Simulation summary

DFT (LDA) run on cubic Rb2PdH6 (Fm-3m) finished: static relative permittivity = 6
PET-OMat-S (machine-learned potential) run on wurtzite silicon carbide, uniaxial [1-100] strain of -1.6% finished: volume = 10 Å^3/atom [experiment: unstrained SiC (P63mc): volume = 10.34 Å³/atom (diffraction)]
rVV10 run on trigonal WMo3S6Te2 (P3m1), biaxially strained by -1.2% in the (0001) plane (remark: without LO-TO splitting) finished: highest Γ-point phonon frequency = 437 cm⁻¹
TASK run on orthorhombic zinc metastannate (ZnSnO3) (Amm2) finished: theoretical band gap Eg = 1.9 eV [experiment: ZnSnO3 (R-3): band gap = 3.7 eV (powder, optical absorption)]
r²SCAN+SOC run on orthorhombic HfNbW2C4 (Cmmm) finished: density of states within about 0.2 eV of the Fermi energy = 0.335 states/eV per atom
MACE-MPA-0 (machine-learned potential) run on tetragonal BaCaNi2Si2 (P4mm) finished: bulk modulus K = 34 GPa
MS-PBEl run on MnVFe10 (C2/m) (remark: doubtful: it includes the strain energy of another functional's geometry) finished: mixing enthalpy with respect to Cmmm MnFe5 and Cmmm VFe5 = -8.227 meV per atom
HSEsol run on BaSrCdAs2 (Cmc21) finished: theoretical band gap Eg = 1.2 eV
r²SCAN+rVV10 run on Sc2InAl3N6 (P3m1) finished: mh* (harmonic average over directions) = 0.658 m₀
BEEF-vdW run on cubic ZnN (F-43m) finished: density of states within about 0.4 eV of the Fermi energy = 0.791 states/eV per atom
DFT-HSE06 run on cubic RhBiS (P2_13) finished: density ρ = 9.871 g/cc, mean nearest-neighbor separation = 2.504 Å, cell length a = 6.140 Å, S–neighbour distance averaged over the 4 closest atoms = 2.490 Å [experiment: density = 9.88 g/cm³ (pyrite-type derivative, 298 K, X-ray density), a = 6.138 Å (pyrite-type derivative, 298 K)]
r²SCANh run on rhombohedral cesium niobate (CsNbO3) (R3m) finished: theoretical minimum vertical band gap = 4.565 eV
HISS+SOC run on trigonal CaSiSeO6 (P312), in the CaGeSeO6 lattice (remark: without LO-TO splitting) finished: highest Γ-point phonon frequency = 813 cm⁻¹
DFT-PBEsol run on cubic KYRuH6 (F-43m) finished: formation enthalpy = -0.4 eV per atom
DFT-PBEsol run on HfRuFeGe (F-43m) finished: density of states within about 0.4 eV of the Fermi energy = 0.299 states/eV per atom, maximum zone-centre vibrational frequency of the computational cell = 249.0 cm⁻¹
PET-MAD-S 1.6 (machine-learned potential) run on trigonal KLiBe2Sb2 (P-3m1) finished: bulk modulus K = 36 GPa